First-principles data

At the PET-OMat-S (machine-learned potential) level, magnetite (triiron tetraoxide) shows a volume of 11.2 Å³/atom. Experiment gives it a volume of 10.54 Å³/atom (12 K, diffraction).
According to PET-OMat-S+D3(BJ) (machine-learned potential), W4Se7Te (Pm) has a volume of 20.6 Å³/atom.
According to GGA-PBEsol, PdRh (P4/mmm) has a volume of 14.1 Å³/atom.
At the GGA-PBEsol level, AgLiSe (P4/nmm) ((001) biaxial strain, ε = +1%) shows a volume of 17.4 Å³/atom.
At the LDA level, lanthanum aluminum germanide (LaAlGe) (I41md) shows a volume of 22.3 Å³/atom. When it is measured, the volume is 23.23 Å³/atom (diffraction).
According to GGA-PBEsol, WHf3O8 (P2/m) has a volume of 12.1 Å³/atom.
According to r²SCAN, L12 Cu3Ag (Pm-3m) has a volume of 13.0 Å³/atom.
According to SevenNet-l3i5 (machine-learned potential), SnFe2PbO6 (R3) has a volume of 12.6 Å³/atom.
According to TPSS, Cu3Au-type ZnPt3 has a volume of 14.8 Å³/atom. As measured, it has a volume of 14.75 Å³/atom (diffraction).
According to PET-MAD-S 1.6 (machine-learned potential), Al2GaPAs2 (Imm2) has a volume of 22.0 Å³/atom.
At the GGA-PBEsol level, Cs2NaInI6 (P4/mmm) shows a volume of 43.5 Å³/atom.
At the GGA-PBE level, Al3AsSb2 (P3m1) ((11-20) biaxial strain, ε = -3%) shows a volume of 26.9 Å³/atom.
At the PET-OMat-S (machine-learned potential) level, FePt2Pd (P4/mmm) (remark: not the ground state) shows a volume of 14.8 Å³/atom.
According to GGA-PBEsol, ordered Na0.5Li0.5Te (P63/mmc) (pressure: 1.5 GPa) has a volume of 26.7 Å³/atom.
According to rev-vdW-DF2, ReNbS4 (P-6m2) (pressure: 2 GPa) has a volume of 17.7 Å³/atom.
According to PET-MAD-S 1.6+D3(BJ) (machine-learned potential), InYN2 (P4/nmm) (+0.8% [110] uniaxial strain) has a volume of 13.6 Å³/atom.
According to PET-MAD-S 1.6 (machine-learned potential), InTlAsBr (Fmmm) has a volume of 29.7 Å³/atom.
At the GGA-PBEsol level, MnPb4S2Te3 (C2/m) ((001) biaxial strain, ε = +1%) shows a volume of 28.7 Å³/atom.
At the SevenNet-0 (machine-learned potential) level, monoclinic HfO2 (P21/c) (+1.5% biaxial strain in the (001) plane) shows a volume of 11.8 Å³/atom. In experiments on unstrained HfO2 (P21/c), the volume is 11.53 Å³/atom (diffraction).
At the GGA-PBEsol level, lithium aluminum tetrafluoride (LiAlF4) (P-43m) shows a volume of 11.8 Å³/atom.
At the WC level, hexagonal close-packed elemental tin shows a volume of 26.3 Å³/atom. Measurements on Sn (I41/amd) find a volume of 27.05 Å³/atom (diffraction).
At the LDA level, GST-124 (GeSb2Te4) (I-4m2) (pressure: 1 GPa) shows a volume of 29.9 Å³/atom.
According to GGA-PBE, WMoO6 (P4/n) has a volume of 14.2 Å³/atom.
According to r²SCAN, cubic perovskite lead metastannate (Pm-3m) has a volume of 13.5 Å³/atom. Experimentally, PbSnO3 (Fd-3m) has a volume of 15.39 Å³/atom (diffraction).
According to PET-MAD-S 1.6 (machine-learned potential), rubidium fluoride (RbF) (Fm-3m) (-1% [110] uniaxial strain) has a volume of 22.2 Å³/atom. When unstrained RbF (Fm-3m) is measured, the volume is 22.43 Å³/atom (diffraction).
At the r²SCAN level, ScBi2Ag3Se6 (P-3m1) shows a volume of 23.9 Å³/atom.
According to GGA-PBE, Al3In2CuO8 (Cm) ((001) biaxial strain, ε = +1.6%) has a volume of 11.6 Å³/atom.
According to optB88-vdW, Ge3Br2I4 (P-3m1) (-1% biaxial strain in the (0001) plane) has a volume of 34.8 Å³/atom.
At the GGA-PBE level, Os2P3C (Pmn21) (pressure: 8 GPa) shows a volume of 13.6 Å³/atom.
At the PET-MAD-S 1.6 (machine-learned potential) level, lithium nitrate (LiNO3) (R-3c) (-0.5% [11-20] uniaxial strain) shows a volume of 9.5 Å³/atom.
According to GGA-PBE, δ′-niobium(III) nitride has a volume of 10.8 Å³/atom. Experimentally, it has a volume of 10.55 Å³/atom (diffraction).
According to SCAN, InGa3N4 (Pm) has a volume of 12.4 Å³/atom.